Simulation summary

PdH (space group Fm-3m)
functional: MS2
lattice parameter along the a axis: 4.082 Å
experiment: a = 4.09 Å (powder, 77 K)

potassium metaborate (KBO2) (space group R-3c, no. 167)
functional: PBE0
lattice parameter along the a axis: 12.774 Å
lattice constant c: 7.434 Å
experiment: a = 12.79, c = 7.33 Å

gallium(III) phosphide (GaP)
functional: optB86b-vdW
lattice parameter along the a axis: 5.478 Å
experiment: a = 5.45 Å (zincblende, 300 K)

ferroelectric LiTaO3 (space group R3c)
functional: DFT-r2SCAN
lattice parameter along the a axis: 5.136 Å
experiment: a = 5.153, c = 13.755 Å (rhombohedral)